With MACE-MPA-0 (machine-learned potential), we obtain for In3Al2GaZn3O12 [Cm] a V/N of 11.8 Å^3/atom.
With GGA-PBE, we obtain for Hf2Te2H3F [Fmmm] a V/N of 22.0 Å^3/atom.
With MACE-MPA-0+D3(BJ) (machine-learned potential), we obtain for CdI2-type SnSe2 a V/N of 25.8 Å^3/atom. As measured, it has a volume of 25.74 Å³/atom (diffraction).
Calculations on ordered InTe0.5Se0.5 [P3m1] with rev-vdW-DF2 yield a V/N of 32.9 Å^3/atom.
Calculations on HfV2H4 [I41/a] with GGA-PBE yield a V/N of 8.3 Å^3/atom.
With GGA-PBE, we obtain for HfSiC2 [P6_3mc] a V/N of 13.3 Å^3/atom.
Calculations on Ga3P3H2 [R3m] with PBE+D3(BJ) yield a V/N of 17.2 Å^3/atom.
Calculations on ordered Ga0.2Al0.8P [R3m] with MACE-MPA-0 (machine-learned potential) yield a V/N of 20.7 Å^3/atom.
With rigid-ion Morse (force field), we obtain for SnSi2O6 [C222] a V/N of 16.8 Å^3/atom.
Calculations on TiO2 [P3_221] with GGA-PBEsol yield a V/N of 19.7 Å^3/atom. Measurements on TiO2 (P42/mnm) find a volume of 10.38 Å³/atom (diffraction).
Calculations on LiBi [P4/mmm] with CHGNet 0.3.0 (machine-learned potential) yield a V/N of 24.7 Å^3/atom.
Calculations on gallite (CuGaS2) with PET-MAD-S 1.6+D3(BJ) (machine-learned potential) yield a V/N of 18.3 Å^3/atom. Experiment gives it a volume of 18.72 Å³/atom (diffraction).
With GGA-PBE, we obtain for MoFePtNi [P4mm] a V/N of 13.6 Å^3/atom.
Calculations on Mg7CdZn2S6Se4 [P1] with GGA-PBEsol yield a V/N of 23.3 Å^3/atom.
Calculations on Ga3SeS2 [C2/m] with r2SCAN+rVV10 yield a V/N of 22.6 Å^3/atom.
With GGA-PBE, we obtain for Al2ScGaO6 [Cm] a V/N of 10.3 Å^3/atom.